Computed values

Crystal, Symmetry, Case, Functional, Electron-phonon coupling strength, experimental value
LiPrTe, I4/mmm, -, linear response in r2SCAN, 0.28, -
NiZnGe, F-43m, spin-orbit: if heavy, linear response in r2SCAN, 0.44, -
YSc₂Se₃, P3̄m1, -, linear response in PBEsol, 0.87, -
TlIn₈Pb₂, I4/mmm, -, linear response in PBEsol, 1.10, -
9R Li, R-3m, -, linear response in r2SCAN, 0.37, Li (phase not stated): electron–phonon coupling constant = 0.4 (recommended thermodynamic lambda)
lutetium nickel borocarbide, I4/mmm, -, linear response in r2SCAN, 1.15, "electron–phonon coupling constant = 1.14 (single crystal, by McMillan's formula, from Tc and the Debye temperature)"
Zr₂MoTc₃, P6₃/mmc, spin-orbit: if heavy, linear response in r2SCAN, 1.69, -
Nb₆NiAl, Pm3̄, -, linear response in PBEsol, 2.58, -
ordered YSe₀.₇₅S₀.₂₅, I4/mmm, spin-orbit: if heavy, linear response in r2SCAN, 1.05, -
Ti₃VMoC₅, R3m, -, linear response in r2SCAN, 0.66, -
Nb2Mo, I4/mmm, spin-orbit: if heavy, linear response in r2SCAN, 0.57, -
YPd3S4, Pm-3n, spin-orbit: if heavy, linear response in r2SCAN, 0.58, -
TiVC₂, Fd3̄m, -, linear response in r2SCAN, 0.56, -
BaC, C2/m, -, linear response in r2SCAN, 0.27, -
Ti₄CN₂, Cmmm, -, linear response in r2SCAN, 0.26, -
Sc₆O₅N, C2/m, -, linear response in r2SCAN, 0.52, -